{"compound": "cubic Fe₅Al₃", "space_group": "Im3̄m, #229", "system": "ε_biax = +1% in the (001) plane", "method": "LDA", "atomic volume [Å^3/atom]": 10.9}
{"compound": "orthorhombic phosphorus(III) fluoride", "space_group": "Ama2, #40", "system": "under an applied pressure of 2 GPa", "method": "r²SCAN+D3(BJ)", "remark": "doubtful", "electron band mass [m0]": 2.28}
{"compound": "CeNiAl", "space_group": "P-62m", "method": "SevenNet-l3i5 (machine-learned potential)", "E_f [eV per atom]": -0.58}
{"compound": "orthorhombic V₂Mn₃Al", "space_group": "Cmmm, #65", "method": "PET-OMat-S (machine-learned potential)", "B_0 [GPa]": 139}
{"compound": "C12H16Cl4N2O6Pt", "space_group": "P-1", "system": "at 2 GPa", "method": "LDA", "electron band mass [m0]": 1.30}
{"compound": "trigonal Li₂Ta₂SeS₃", "space_group": "P3m1, #156", "method": "PBEsol", "wavenumber of the lowest-lying optical phonon at the Brillouin zone centre (negative if imaginary) [cm^-1]": 45.67, "mean electronic dielectric constant ε_∞": 11.79, "polarization-averaged long-wavelength refractive index": 3.434}
{"compound": "tetragonal CuScS₂", "space_group": "I4̄2d, #122", "method": "vdW-DF", "calculated band gap E_g [eV]": 1.29, "measured": "CuScS2 (P3m1): band gap = 2.05 eV (powder, diffuse reflection spectroscopy)"}
{"compound": "monoclinic La₂ScGaO₆", "space_group": "C2/m, #12", "system": "at the lattice parameters of La₂ScAlO₆", "method": "GW (G0W0@r²SCAN)", "calculated E_g (direct) [eV]": 5.888}
{"compound": "CaAuAs", "space_group": "P63mc", "method": "SevenNet-l3i5 (machine-learned potential)", "VRH shear modulus G [GPa]": 19.21, "modulus of elasticity (Hill average) [GPa]": 51.21, "C11 [GPa]": 116.3, "C12 [GPa]": 81.15, "C13 [GPa]": 23.82, "C33 [GPa]": 48.37}
{"compound": "trigonal AlSiO₃", "space_group": "P3̄1m, #162", "method": "HSE06", "calculated E_g (direct) [eV]": 7.219, "hole conductivity effective mass (directional harmonic mean) [m0]": 0.792}
{"compound": "LaMoSbO6", "space_group": "P312", "method": "CHGNet 0.3.0 (machine-learned potential)", "wavenumber of the lowest-lying optical phonon at the Brillouin zone centre (negative if imaginary) [cm^-1]": -173.8}
{"compound": "orthorhombic Au₆CdSb", "space_group": "Pmm2, #25", "method": "r²SCAN", "density of states within about 0.2 eV of the Fermi energy [states/eV per atom]": 0.242}